Formula & Symmetry & Theory & Cell volume per atom [Å^3/atom] & experiment \\
\hline
Ca3Ag3AsP2 & P-6 & DFT (PBEsol) & 19.6 & - \\
TaSe4 & P4/mcc & DFT (PBE) & 23.4 & - \\
ScZn2Te3H & P-6m2 & DFT (PBEsol) & 19.9 & - \\
BN & P-6m2 & r2SCAN+rVV10 & 8.7 & BN (F-43m): volume = 5.91 Å³/atom (diffraction) \\
α-quartz SiO2 & P3221 & Vashishta (force field) & 12.6 & volume = 12.58 Å³/atom (298 K, diffraction) \\
CoAl & Pmmn & DFT (PBE) & 12.2 & - \\
In3AlP4 & P3m1 & DFT (PBEsol) & 24.1 & - \\
HfWN2 & P-3m1 & DFT (PBEsol) & 10.7 & - \\